Computed values

trigonal NaRhS<sub>2</sub> (space group P-3m1, #164) / WC / orientationally averaged effective hole mass (harmonic average): 1.308 m_0
rhombohedral Pd<sub>3</sub>Se<sub>2</sub> (space group R32, #155), 2.5 GPa / MACE-MPA-0 (machine-learned potential) / mean atomic volume: 18.7 Å^3/atom
tetragonal TaVMn<sub>4</sub>Ga<sub>2</sub> (space group I4/mmm, #139) / PET-OMat-S (machine-learned potential) / Debye temperature (elastic): 431.6 K
monoclinic Li<sub>2</sub>AlIrO<sub>4</sub> (space group P2/m, #10) / DFT-PBEsol / mean atomic volume: 8.9 Å^3/atom
monoclinic CoInO<sub>4</sub> (space group P2<sub>1</sub>/c, #14) / DFT-r2SCAN / mean interatomic distance between cobalt and its 6 nearest neighbouring atoms: 1.852 Å
orthorhombic LaYAl<sub>2</sub> (space group Amm2, #38) / DFT (LDA) / mean atomic volume: 25.8 Å^3/atom
KBiHf2O6 (space group P4mm) / DFT-r2SCAN (remark: doubtful) / heat of formation: -2.86 eV atom⁻¹
Pt2NiAl (space group P4/mmm) / DFT-PBEsol / lowest zone-centre optic mode frequency (negative when imaginary): 85.98 cm-1
monoclinic Sc<sub>2</sub>InGaN<sub>4</sub> (space group P2/m, #10) / DFT-PBEsol / calculated band gap: 1.55 eV
monoclinic NbV<sub>2</sub>Zn<sub>3</sub> (space group C2/m, #12) / DFT-r2SCAN (remark: without LO-TO splitting) / highest-frequency Γ mode without LO–TO splitting: 280 cm-1
tetragonal Hf<sub>2</sub>MnRh (space group P4/mmm, #123), +1.6% uniaxial deformation along [110], cell otherwise fixed / DFT-r2SCAN / electronic density of states near the Fermi level (within about 0.2 eV): 0.270 states/eV per atom / energy relative to the unstrained structure: 3.699 meV/atom / stress along the uniaxial loading direction (positive for tension): 4.528 GPa
tetragonal Sc<sub>4</sub>Cu<sub>4</sub>O<sub>4</sub>SSe<sub>3</sub> (space group P4mm, #99) / PET-OMAD-S (machine-learned potential) (remark: without LO-TO splitting) / highest-frequency Γ mode without LO–TO splitting: 636 cm-1
rhombohedral CaZrN<sub>2</sub> (space group R-3m, #166) / HSE03 / mean atomic volume: 13.2 Å^3/atom
cubic Sc<sub>2</sub>RuIr (space group Fm-3m, #225) / PET-OMAD-S (machine-learned potential) (remark: without LO-TO splitting) / highest-frequency Γ mode without LO–TO splitting: 272 cm-1
MoP (space group P-6m2), -1.5% biaxial strain in the (11-20) plane / HSE03 (remark: without LO-TO splitting) / highest-frequency Γ mode without LO–TO splitting: 435 cm-1; vs expt.: unstrained MoP (P-6m2): highest zone-centre phonon 409 cm⁻¹ (single crystal, Raman at room temperature)
tetragonal Tl<sub>2</sub>MgGeS<sub>4</sub> (space group I-42m, #121) / DFT-PBEsol / heat of formation: -0.65 eV atom⁻¹
tetragonal BaAu<sub>2</sub>Sn<sub>2</sub> (space group I4/mmm, #139), in the unit cell of BaAu<sub>2</sub>Ga<sub>2</sub> / SOGGA / lowest zone-centre optic mode frequency (negative when imaginary): 50.96 cm-1
hexagonal ZrTiB<sub>4</sub> (space group P6/mmm, #191) / PET-MAD-S 1.6 (machine-learned potential) / mean atomic volume: 9.4 Å^3/atom
Al2Cu2SeSTe2 (space group No. 5) / DFT-r2SCAN / theoretical density: 4.833 g cm⁻³ / mean nearest-neighbour distance: 2.391 Å / lattice parameter a: 12.69 Å / unit cell dimension b: 5.762 Å / cell length c: 5.756 Å / conventional-cell β: 116.6 °
La2ZnPdO6 (space group R-3) / PET-OMat-S (machine-learned potential) / lowest zone-centre optic mode frequency (negative when imaginary): 52.73 cm-1
L21 MnFe<sub>2</sub>Ga / PET-OMat-S (machine-learned potential) (remark: not the ground state; without LO-TO splitting) / highest-frequency Γ mode without LO–TO splitting: 269 cm-1
rhombohedral PbB<sub>2</sub>HfSe<sub>6</sub> (space group R-3, #148) / DFT (LDA) / heat of formation: -0.38 eV atom⁻¹
tetragonal BaLaS<sub>2</sub>F (space group P4/nmm, #129) / DFT-PBEsol (remark: without LO-TO splitting) / highest-frequency Γ mode without LO–TO splitting: 365 cm-1
tetragonal YSnSb<sub>2</sub> (space group P4/mmm, #123) / DFT-PBEsol (remark: doubtful: the cell and its end members may not have kept one structure) / E<sub>mix</sub> (ref. SnSb and YSb, both Fm-3m): 115.5 meV/atom
monoclinic Lu<sub>2</sub>ScZrP<sub>4</sub> (space group P2/m, #10) / DFT-PBEsol (remark: without LO-TO splitting) / highest-frequency Γ mode without LO–TO splitting: 352 cm-1
tetragonal TaRhPt<sub>2</sub> (space group P4/mmm, #123) / DFT-r2SCAN / theoretical density: 18.34 g cm⁻³ / mean nearest-neighbour distance: 2.758 Å / lattice parameter a: 3.900 Å / cell length c: 4.010 Å / ⟨d⟩ from the Pt site to its 12 NNs: 2.784 Å
orthorhombic Si<sub>2</sub>CGe (space group Pmm2, #25), -0.75% [010] uniaxial strain / DFT-r2SCAN / mean atomic volume: 15.5 Å^3/atom
tetragonal Al<sub>5</sub>P<sub>4</sub>Sb (space group I-4, #82) / DFT-r2SCAN / mean atomic volume: 22.1 Å^3/atom
PdCl4 (space group I41md) / DFT-r2SCAN / theoretical density: 3.603 g cm⁻³ / mean nearest-neighbour distance: 2.300 Å / lattice parameter a: 7.828 Å / cell length c: 7.466 Å / Cl-site bond distance averaged over the first neighbor shell: 2.366 Å
perovskite Ti<sub>3</sub>AlC, (001) biaxial strain, ε = +1.2% / TPSS / electronic density of states near the Fermi level (within about 0.2 eV): 0.614 states/eV per atom / energy relative to the unstrained structure: 3.930 meV/atom / average in-plane stress (tensile positive): 4.298 GPa
tetragonal Zr<sub>2</sub>NbC<sub>3</sub> (space group I4/mmm, #139) / WC / electronic density of states near the Fermi level (within about 0.2 eV): 0.269 states/eV per atom
alpha-SnS (space group Pnma, #62), 3 GPa / DFT-r2SCAN / bulk elastic modulus: 46 GPa; vs expt.: SnS (Pnma): bulk modulus 36.6 GPa (synchrotron powder XRD under pressure)